First-principles data

When rhombohedral TeSe2 in R-3m, rhombohedral (under uniaxial strain of +0.5% in the [1-100] direction) is calculated with r2SCAN+D3(BJ), the volume is 28.0 Å³ per atom.

When trigonal MgCdZnO3 in P3m1, trigonal (-0.5% (0001) biaxial strain) is calculated with DFT (PBEsol), the volume is 13.1 Å³ per atom.

We ran PET-MAD-S 1.6 (machine-learned potential) on RbCd4P2Bi in R-3m and found that its energy of formation is -0.26 eV per atom.

We ran DFT (PBEsol) on monoclinic LaY2Fe3Si6 in C2/m, monoclinic and found that its energy of formation is -0.72 eV per atom.

When orthorhombic TaNb3Ni2 in Amm2, orthorhombic ((100) plane strained biaxially by -2.4%, remaining dimensions unchanged) is calculated with HISS, the density of states within about 0.2 eV of the Fermi level is 0.559 states/eV per atom, the energy relative to the unstrained cell is 25.18 meV/atom and the mean in-plane stress, positive in tension is -11.90 GPa.

We ran SG4 on trigonal PtAl3 in P-3m1, trigonal (at the lattice parameters of CuAl3) and found that its resistivity times mean free path, ρλ (in the basal plane) is 9.610 10⁻¹⁶ Ω m² and its resistivity times mean free path, ρλ (along c) is 6.703 10⁻¹⁶ Ω m².

When rhombohedral Ba3Lu4O9 in R3, rhombohedral ((10-10) plane strained biaxially by +2.4%, remaining dimensions unchanged) is calculated with DFT (PBEsol), the mean in-plane stress, positive in tension is 5.951 GPa.

In experiments on In2O3 (Ia-3), the band gap is 2.7 eV. We ran BLYP on hexagonal indium(III) oxide (In2O3) in P6_3/mmc, hexagonal and found that its calculated smallest direct gap is 0.460 eV.

We ran HISS on tetragonal RhAlCu6 in P4/mmm, tetragonal (remark: doubtful) and found that its density of states within about 0.2 eV of the Fermi level is 0.193 states/eV per atom.

When hexagonal CaRhP in P6_3/mmc, hexagonal (at the lattice parameters of CaAuP) is calculated with DFT (r2SCAN), the calculated band gap is 0.00 eV.

When SnPb5S2Se4 in C2/m is calculated with DFT (PBEsol), the shear modulus (Hill average) is 30.86 GPa, the Young's modulus (Hill average) is 78.17 GPa, the highest zone-centre vibration of the computed cell is 188.2 cm⁻¹, the Poisson's ratio (Hill average) is 0.267, the longitudinal speed of sound in a polycrystal is 3.521 km/s and the transverse speed of sound in a polycrystal is 1.986 km/s.

We ran AM05 on hexagonal Cs6AgAuO2 in P-6m2, hexagonal (remark: doubtful: it includes the strain energy of another functional's geometry) and found that its energy of mixing from Cs3AuO and Cs3AgO in the P63/mmc structure is 1.268 meV/atom.

We ran DFT (r2SCAN) on tetragonal BaPbF2Br2 in P4mm, tetragonal (remark: doubtful) and found that its hole mass (harmonic mean over directions) is 1.935 m_e.

When trigonal CaLa2Te3 in P-3m1, trigonal is calculated with AM05, the density of states within about 0.2 eV of the Fermi level is 0.441 states/eV per atom, the shear modulus (Hill average) is 24.18 GPa, the Young's modulus (Hill average) is 62.75 GPa, the elastic constant C11 is 82.32 GPa, the elastic constant C12 is 28.48 GPa and the elastic constant C13 is 43.58 GPa.

We ran hybrid DFT (HSE06) on orthorhombic Ca2PF in Pmmn, orthorhombic (+1% (001) biaxial strain) and found that its calculated band gap is 1.97 eV.

When orthorhombic strontium metaborate (SrB2O4) in Cccm, orthorhombic is calculated with hybrid DFT (HSE06), the transverse speed of sound in a polycrystal is 3.870 km/s and the elastic Debye temperature is 580.0 K.

We ran hybrid DFT (HSE06) on orthorhombic scandium monogermanide (ScGe) in Cmcm, orthorhombic (-0.8% (001) biaxial strain) and found that its calculated band gap is 0.00 eV.

When trigonal Zr2VSe3Te3 in P3m1, trigonal is calculated with r2SCAN+SOC, the net moment is 0.14 μB per atom.

We ran DFT (PBEsol) on monoclinic Zr2GeSi2 in C2/c, monoclinic and found that its elastic Debye temperature is 386.2 K.

We ran DFT (PBEsol) on trigonal MgCd2S3 in P-3m1, trigonal (+3% (0001) biaxial strain) and found that its volume is 19.6 Å³ per atom.

When Sr3Ag2Mg2P4 in P-3m1 (-2% biaxial strain in the (10-10) plane) is calculated with hybrid DFT (HSE06), the volume is 22.7 Å³ per atom.

We ran DFT (PBEsol) on tetragonal Pd2CuSn in I4/mmm, tetragonal and found that its density of states within about 0.2 eV of the Fermi level is 0.417 states/eV per atom, its mean Fermi velocity is 7.148 10⁵ m/s, its shear modulus (Hill average) is 45.58 GPa, its Young's modulus (Hill average) is 125.4 GPa, its elastic constant C11 is 207.9 GPa and its elastic constant C12 is 135.5 GPa.

We ran QSGW on Al2CS in P-4m2 (at 6 GPa) and found that its calculated smallest direct gap is 2.930 eV.

When trigonal Ge5C in P3m1, trigonal is calculated with HSE12s, the density of states within about 0.2 eV of the Fermi level is 0.070 states/eV per atom.

When LuFe2Si2 in I4/mmm is calculated with hybrid DFT (HSE06), the density of states within about 0.2 eV of the Fermi level is 0.372 states/eV per atom.

When orthorhombic CaLa2AuAl3Ge2 in Amm2, orthorhombic is calculated with PET-OMat-S (machine-learned potential), the volume is 22.6 Å³ per atom.

We ran DFT (PBEsol) on tetragonal Sc3GaAlN5 in I4mm, tetragonal (remark: doubtful: the gap is so narrow that the bands may be inverted) and found that its mean electron mass is 0.21 electron masses.

When monoclinic BaSr3Pd4Ag2 in C2, monoclinic is calculated with AM05, the density of states within about 0.4 eV of the Fermi level is 0.382 states/eV per atom and the energy of mixing from Sr2Pd2Ag and Ba2Pd2Ag in the Immm structure is 3.550 meV/atom.

When monoclinic Cu2In2TeS3 in C2, monoclinic is calculated with DFT (PBEsol), the energy of formation is -0.42 eV per atom.

We ran DFT (r2SCAN) on trigonal Rb2PdF6 in P-3m1, trigonal (remark: doubtful) and found that its mean electron mass is 4.06 electron masses.

In the lab, K3VO4 (I-42m) shows a volume of 17.82 Å³/atom (diffraction). When tetragonal tripotassium vanadate (K3VO4) in I-42m, tetragonal is calculated with LDA+U, the volume is 18.7 Å³ per atom.

When cubic Mg2SiS4 in Fd-3m, cubic is calculated with PET-OMat-S (machine-learned potential), the energy of formation is -1.00 eV per atom.